Computed values

HSE06 hybrid DFT predicts that cubic PbAuPdZr (space group F-43m) has a density of states within about 0.2 eV of the Fermi energy of 0.302 states/eV per atom and an avg. Fermi velocity vF of 8.807 10⁵ m/s.

When unstrained FeAl (Pm-3m) is measured, the ordered moment is 0 μB (for Fe). DFT (PBEsol) predicts that cubic iron monoaluminide (space group Pm-3m) ((111) plane strained biaxially by +0.8%) has a density of states within about 0.2 eV of the Fermi energy of 1.112 states/eV per atom, an avg. Fermi velocity vF of 3.113 10⁵ m/s, a DOS spin polarization near EF of -74.10 %, a highest spin magnetic moment among all atomic sites of 0.735 Bohr magnetons, a strain energy of 2.009 meV/atom and a mean in-plane stress σ∥ (positive = tensile) of 3.401 GPa.

BEEF-vdW gives Sr2RuAgZn6 (space group C2/m) a density of states within about 0.2 eV of the Fermi energy of 0.461 states/eV per atom.

DFT (PBEsol) predicts that orthorhombic Ru3Cr5 (space group Cmmm) has a density of states within about 0.2 eV of the Fermi energy of 0.937 states/eV per atom, a DOS spin polarization near EF of 9.68 %, a Hill shear modulus of 97.39 GPa, a Young's modulus E in the Hill approximation of 260.4 GPa, a Poisson's ratio (Hill) of 0.337 and an aggregate compressional wave velocity VP of 6.445 km s⁻¹.

vdW-DF2 gives Zr2Ru3PtSi2Ge (space group Amm2) (remark: doubtful: the average over energy may be far from the value at the Fermi level itself, and can even change the other way) a density of states within about 0.2 eV of the Fermi energy of 0.610 states/eV per atom.

DFT-LDA gives hexagonal tin(II) telluride (space group P63/mmc) a density of states within about 0.2 eV of the Fermi energy of 0.163 states/eV per atom and an avg. Fermi velocity vF of 5.979 10⁵ m/s.

vdW-DF2 gives cubic chromium monosilicide (space group P213) ((110) plane strained biaxially by -1.5%) (remark: doubtful: the average over energy may be far from the value at the Fermi level itself, and can even change the other way) a density of states within about 0.2 eV of the Fermi energy of 1.035 states/eV per atom.

Experimentally, Co4N (Pm-3m) has an ordered moment of 1.75 μB (film, for Co, 17 K, polarised neutron reflectivity at 0.5 T). AM05+SOC gives antiperovskite tetracobalt nitride (under uniaxial strain of -1% in the [001] direction) a density of states within about 0.2 eV of the Fermi energy of 1.354 states/eV per atom, a highest spin magnetic moment among all atomic sites of 1.890 Bohr magnetons and a maximum on-site orbital magnetic moment (absolute value) of 0.146 Bohr magnetons.

r2SCAN meta-GGA predicts that rhombohedral CuCo3Mo3 (space group R3m) (under an applied pressure of 16 GPa) has a density of states within about 0.2 eV of the Fermi energy of 0.716 states/eV per atom, a DOS spin polarization near EF of -17.56 % and a highest spin magnetic moment among all atomic sites of 1.629 Bohr magnetons.

r2SCAN meta-GGA predicts that rhombohedral polonium (remark: doubtful) has a density of states within about 0.2 eV of the Fermi energy of 0.567 states/eV per atom and an avg. Fermi velocity vF of 16.67 10⁵ m/s.

HSE12s+SOC predicts that trigonal Ga2Pd4Mg3 (space group P-3m1) has a density of states within about 0.2 eV of the Fermi energy of 0.289 states/eV per atom.

r2SCAN+SOC gives tetragonal GaZnCu2Te4 (space group I-4) a density of states within about 0.2 eV of the Fermi energy of 0.432 states/eV per atom.

v2-sregTM predicts that tetragonal ordered Sn0.5Ge1.5Pb3 (space group I-4m2) ((001) plane strained biaxially by +3%) has a density of states within about 0.2 eV of the Fermi energy of 0.252 states/eV per atom.

DFT (PBEsol) gives infinite-layer NiYO2 (space group P4/mmm) a density of states within about 0.2 eV of the Fermi energy of 0.318 states/eV per atom, an avg. Fermi velocity vF of 5.003 10⁵ m/s, a DOS spin polarization near EF of -6.90 %, a Hill shear modulus of 81.08 GPa, a Young's modulus E in the Hill approximation of 211.9 GPa and a C11 of 405.9 GPa.

OFR2 predicts that TiNi3 (space group I4/mmm) has a density of states within about 0.2 eV of the Fermi energy of 0.784 states/eV per atom and an avg. Fermi velocity vF of 2.222 10⁵ m/s.

DFT (PBEsol) predicts that AlGa4Sb3As2 (space group R3m) has a density of states within about 0.2 eV of the Fermi energy of 0.036 states/eV per atom.

r2SCAN-L gives orthorhombic CoIr5Ta2 (space group Amm2) a density of states within about 0.2 eV of the Fermi energy of 0.482 states/eV per atom.

DFT (PBEsol) gives rhombohedral AlNi2PtSc4 (space group R-3m) a density of states within about 0.2 eV of the Fermi energy of 0.697 states/eV per atom.

DFT-LDA predicts that Co4AgNi (space group P-6m2) has a density of states within about 0.2 eV of the Fermi energy of 0.746 states/eV per atom, a DOS spin polarization near EF of -58.21 % and a highest spin magnetic moment among all atomic sites of 1.749 Bohr magnetons.

r2SCAN meta-GGA gives hexagonal Bi2VZr3Hf3 (space group P-62m) a density of states within about 0.2 eV of the Fermi energy of 0.792 states/eV per atom.

WC gives rhombohedral ordered HgSi0.25Ge0.75 (space group R3m) a density of states within about 0.2 eV of the Fermi energy of 0.410 states/eV per atom.

DFT (PBEsol) gives orthorhombic Rh3IrW4 (space group Fmm2) a density of states within about 0.2 eV of the Fermi energy of 0.689 states/eV per atom.

rSCAN predicts that cubic InCo2Ge (space group Fm-3m) has a density of states within about 0.2 eV of the Fermi energy of 0.378 states/eV per atom, an avg. Fermi velocity vF of 5.614 10⁵ m/s, a DOS spin polarization near EF of -4.19 % and a highest spin magnetic moment among all atomic sites of 0.937 Bohr magnetons.

r2SCAN+rVV10 predicts that tetragonal Co4PbSrC4 (space group I422) has a density of states within about 0.2 eV of the Fermi energy of 0.481 states/eV per atom.

HSE06+D3(BJ) predicts that 2H-tantalum disulfide ((0001) plane strained biaxially by +1%) has a density of states within about 0.2 eV of the Fermi energy of 0.623 states/eV per atom, a strain energy of 3.384 meV/atom and a mean in-plane stress σ∥ (positive = tensile) of 2.916 GPa.

HSE06 hybrid DFT gives Hf5Ru4Co (space group P4/mmm) a density of states within about 0.2 eV of the Fermi energy of 0.240 states/eV per atom.

DFT-LDA predicts that orthorhombic Al3TaTi2 (space group Cmmm) (under uniaxial strain of -2.4% in the [100] direction) has a density of states within about 0.2 eV of the Fermi energy of 0.703 states/eV per atom.

DFT (PBEsol) gives Zr2Ti2B3 (space group C2/m) a density of states within about 0.2 eV of the Fermi energy of 0.829 states/eV per atom.

v2-sregTM gives tetragonal Ga5IrZr (space group P4/mmm) ((001) plane strained biaxially by +1%) a density of states within about 0.2 eV of the Fermi energy of 0.392 states/eV per atom.

HSE06 hybrid DFT predicts that rhombohedral ZnHg2SnTe4 (space group R3m) has a density of states within about 0.2 eV of the Fermi energy of 0.175 states/eV per atom.

PBEsol+SOC gives cubic CdPd (space group Pm-3m) a density of states within about 0.2 eV of the Fermi energy of 0.407 states/eV per atom.

r2SCAN meta-GGA gives hexagonal V3Hf2N5 (space group P-6m2) (at the lattice parameters of Nb2V3N5) a density of states within about 0.2 eV of the Fermi energy of 0.374 states/eV per atom.